wurtzite OZn in P6₃mc, no. 186, -2.4% biaxial strain in the (10-10) plane / HSE06 / mean atomic volume 11.7 Å³ per atom; vs experiment: unstrained OZn (P63mc): volume = 11.80 Å³/atom (diffraction)
Pt₃Sc₂Zn in P3̄m1, no. 164 / PET-OMat-S (machine-learned potential) / mean atomic volume 17.0 Å³ per atom
FeNbF6 in Fm-3m, -1% biaxial strain in the (001) plane / r²SCAN / mean atomic volume 15.7 Å³ per atom; vs experiment: unstrained FeNbF6 (R-3): volume = 14.85 Å³/atom (diffraction)
Ta2Pd3RhAl2 in I4mm / SCAN+rVV10 / DOS within ~0.4 eV of EF 0.478 states/eV per atom / formation energy referenced to the P4/mmm phases of TaRh₂Al and TaPd₂Al -6.056 meV/atom
wurtz-stannite CdCu₂Se₄Si / M08-SO / calculated minimum direct band gap 3.708 eV
ordered CuGaS₀.₅Se₁.₅ in C2, no. 5 / HSE06 / electron effective mass 0.14 m₀
Mg2PtO4 in Pbam / HSE06 (remark: without LO-TO splitting) / maximum zone-center phonon frequency (no LO-TO splitting) 677 cm^-1
AuBaMg in P4/nmm, no. 129 / PBEsol (remark: without LO-TO splitting) / maximum zone-center phonon frequency (no LO-TO splitting) 247 cm^-1
Au₂B₂CLa in I4/mmm, no. 139 / r2SCAN+rVV10 / DOS within ~0.2 eV of EF 0.256 states/eV per atom
alpha-Cl₆W, at 8 GPa / rVV10 / calculated minimum direct band gap 1.169 eV
ZnAlGaSe2STe in P1 / optB88-vdW / mean atomic volume 25.5 Å³ per atom
AgIn₂NaS₄ in I4̄, no. 82, on the lattice of NaAgGa2S4 / PBEsol (remark: without LO-TO splitting) / maximum zone-center phonon frequency (no LO-TO splitting) 378 cm^-1
InNNd₃ in Pm3̄m, no. 221 / MACE-MPA-0 (machine-learned potential) / mean atomic volume 25.1 Å³ per atom; vs experiment: volume = 24.70 Å³/atom (diffraction)
ordered W₀.₇₅Mo₀.₂₅SO in Pm, no. 6 / rVV10 / frequency of the lowest Γ-point optical mode (negative values denote imaginary frequencies) 18.63 cm^-1
BeAg2TiSe4 in I-42m / MGGAC / electron effective mass 2.55 m₀
As₄IrNiRu₂Sr₂ in C222, no. 21, -3.6% biaxial strain in the (010) plane / HISS / mean atomic volume 18.7 Å³ per atom
Cu2GeS3 in Cmc21 / PBEsol / bulk modulus 86 GPa
Be₂P₄PbSn in I4̄, no. 82 / r²SCAN / calculated band gap 0.42 eV
Al2Ga4PAs5 in Pmm2 / PBEsol (remark: doubtful) / total (electronic + ionic) dielectric constant 13.7
La₂LiNbO₆ in R3, no. 146 / GW (G0W0 from r2SCAN) / calculated band gap 5.49 eV
Hf₂PtS₈Zr in C2/m, no. 12 / HSE06 (remark: doubtful) / electron effective mass 0.43 m₀
MgS in P4₂/mnm, no. 136, at 2 GPa / PBEsol+D3 / mean atomic volume 22.1 Å³ per atom; vs experiment: MgS (Fm-3m) at ambient pressure: volume = 17.61 Å³/atom (diffraction)
F₂FeO₂Sr₂ in I4/mmm, no. 139, -3.6% uniaxial strain along [110], other dimensions held / r²SCAN / frequency of the lowest Γ-point optical mode (negative values denote imaginary frequencies) 125.5 cm^-1
CsCaTlF4 in I4mm / PBEsol / ΔHf -2.92 eV per atom